[DFT-PBEsol] BaRh2Sn (space group Pmmn): E_f = -0.40 eV/atom
[DFT-HSE06] Ni4AgGa (space group Cmmm): volume = 12.1 Å^3/atom
[DFT-PBEsol] Pt3Te2 (space group R32), -1.5% biaxial strain in the (11-20) plane: volume = 20.5 Å^3/atom
[r²SCAN+rVV10] TiVMn2S8 (space group P1): volume = 18.4 Å^3/atom
[N12-SX] CaSnO3 (space group P4/mbm), cell parameters taken from CaZrO3: photon energy at which the absorption coefficient reaches 10 μm⁻¹ = 4.761 eV, optical reflectivity at a wavelength of 589 nm = 9.893 %, refractive index at 589 nm = 1.918, Im(ñ) at 589 nm = 0.000, refractive index at 193 nm = 2.167, Im(ñ) at 193 nm = 0.353
[DFT-HSE06] HfPd4Zn (space group F-43m): density of states within about 0.2 eV of the Fermi energy = 0.421 states/eV per atom
[DFT-r2SCAN] FePd2Se2 (space group Ibam), -1.6% axial strain in the [010] direction (remark: doubtful): energy relative to the unstrained structure = 0.799 meV/atom, uniaxial tensile stress (negative in compression) = -0.927 GPa
[DFT-PBEsol] SrZnBiH (space group P3m1): unit-cell parameter a = 4.494 Å, c-axis length = 4.973 Å, theoretical density = 6.931 g/cm^3, average nearest-neighbor distance ⟨dNN⟩ = 2.175 Å
[DFT-PBEsol] CoCr2Se4 (space group C2/m), +3% (001) biaxial strain, out-of-plane dimension fixed: density of states within about 0.2 eV of the Fermi energy = 0.406 states/eV per atom, near-EF spin polarization = 72.79 %, largest atomic spin magnetic moment = 2.891 Bohr magnetons, energy relative to the unstrained structure = 17.26 meV/atom, average in-plane stress (σxx + σyy)/2 (tensile > 0) = 5.116 GPa
[DFT-HSE06] CdAl2O4 (space group P-42m): E_f = -2.48 eV/atom [experiment: CdAl2O4 (Fd-3m): formation enthalpy -1917 kJ/mol (298 K, Kubaschewski's thermochemical tables)]
[DFT-PBEsol] CaAu5Pb2 (space group Immm) (remark: without LO-TO splitting): highest-frequency Γ mode without LO–TO splitting = 177 cm⁻¹
[PET-OMAD-S (machine-learned potential)] Hg7Se5Te2 (space group R3m): volume = 30.5 Å^3/atom
[PET-OMAD-S (machine-learned potential)] Ta5Cu3 (space group P4/mmm): E_f = 0.07 eV/atom
[DFT (LDA)] SrMgSn2Se4 (space group Cmmm), +1.5% biaxial strain in the (100) plane: energy relative to the unstrained structure = 3.786 meV/atom, average in-plane stress (σxx + σyy)/2 (tensile > 0) = 1.614 GPa
[DFT-PBEsol] La2SiO5 (space group C2/c), +3% biaxial strain in the (001) plane (remark: without LO-TO splitting): highest-frequency Γ mode without LO–TO splitting = 895 cm⁻¹
[r²SCAN+rVV10] Ti7W6 (space group R-3m): density of states within about 0.4 eV of the Fermi energy = 1.083 states/eV per atom
[DFT-HSE06] BiAs3Se6 (space group P2_1/m), under biaxial strain of +0.75% in the (001) plane: computed min. direct gap = 1.252 eV
[rVV10] C6H10N4O (space group P-1), under an applied pressure of 0.5 GPa: volume = 9.5 Å^3/atom [experiment: C6H10N4O (P-1) at ambient pressure: volume 10.34 Å³/atom (123 K, diffraction)]
[DFT-r2SCAN] Nb2Mn3Pt (space group P6_3/mmc): density of states within about 0.4 eV of the Fermi energy = 0.920 states/eV per atom
[r²SCAN+D3(BJ)] C20H14N2O8 (space group P-1), under an applied pressure of 4 GPa (remark: doubtful: two programs disagree under rVV10): minimum first-shell distance around O = 1.039 Å
[rVV10] C14H14N4O4 (space group P-1): computed band-gap energy = 1.63 eV
[DFT-r2SCAN] cubic Pb2ScNbO6: theoretical density = 7.982 g/cm^3, average nearest-neighbor distance ⟨dNN⟩ = 2.173 Å, unit-cell parameter a = 8.141 Å, ⟨d⟩ from the Sc site to its 6 NNs = 2.087 Å
[GLLB-SC] Sc2S2Se (space group Immm), applied [001]–[100] shear of +4.5%: directionally averaged hole effective mass (harmonic mean) = 0.411 m_e
[DFT-PBEsol] SnTiF6 (space group Fm-3m): photon energy at which the absorption coefficient reaches 10 μm⁻¹ = 4.246 eV, optical reflectivity at a wavelength of 589 nm = 7.876 %, refractive index at 589 nm = 1.780, Im(ñ) at 589 nm = 0.000, refractive index at 193 nm = 0.500, Im(ñ) at 193 nm = 0.923